compound	space group	case	method	mean atomic volume [A^3/atom]	experiment
CaCeEuYBi2Au2O12	P1	-	DFT (r2SCAN)	14.5	-
Mg3RuO5	P-1	-	DFT (r2SCAN)	10.5	-
Ba2BiCoO5	P21/c	-	r2SCAN+U	16.6	-
GaSnO2	C2/m	-	r2SCAN+rVV10	14.9	-
CoGaSe3	Pmc21	-	r2SCAN+rVV10	21.3	-
AlCrGeSe5	C2/m	-	r2SCAN+rVV10	24.6	-
Be4Ga2Ge3SiN10	C2	-	r2SCANh	9.4	-
HfTiSe3	C2/m	-	r2SCAN+rVV10	22.2	-
Hf5C2	Cm	-	DFT (r2SCAN)	17.2	-
CuTiSbS4	Pnma	-	r2SCAN+rVV10	20.4	-
Mg2SnPBr3	P-3m1	-	r2SCAN+rVV10	25.1	-
KNiO2	C2/m	-	r2SCAN+U	17.2	-
MgV2Se4	P21/m	-	r2SCAN+rVV10	20.1	-
ZrSnGe	Cmcm	-	DFT (r2SCAN)	22.5	-
Te2S	Fdd2	-	r2SCAN+rVV10	34.7	-
ErHfZnSi2	Pmm2	-	DFT (r2SCAN)	18.0	-
KAsTeO6	P312	-	r2SCAN+rVV10	14.4	-
YFeAl	Imma	-	DFT (r2SCAN)	18.7	-
CsBeVS3	P63/mmc	-	DFT (r2SCAN)	21.5	-
AuSn2SiAs3	P1	-	r2SCAN+rVV10	23.1	-
Ti3WN6	P2/m	-	DFT (r2SCAN)	11.7	-
LiWN2	P63/mmc	-	DFT (r2SCAN)	9.7	-
Mg3SnP2Se2	Pmc21	-	r2SCAN+rVV10	25.4	-
L21 ScPd2Al	-	-	DFT (r2SCAN)	15.9	-
Ga2TiO4Se	Pnma	-	r2SCAN+U+rVV10	13.3	-
ZrF4	Cmcm	no spin	r2SCAN+rVV10	13.3	ZrF4 (P42/m): volume = 12.04 Å³/atom (293 K, diffraction)
Al2WO6	P42/mnm	-	DFT (r2SCAN)	9.6	-
Mg3NbO5	P1	-	DFT (r2SCAN)	10.2	-
Li9Be2As2O2Cl3	I4/mmm	-	SCAN	13.1	-
La2Fe3Sn5	P4/mnc	-	DFT (r2SCAN)	22.9	-
MnTiN	P4/nmm	-	DFT (r2SCAN)	11.2	-
VCrCo2Si2	P-62m	-	DFT (r2SCAN)	12.0	-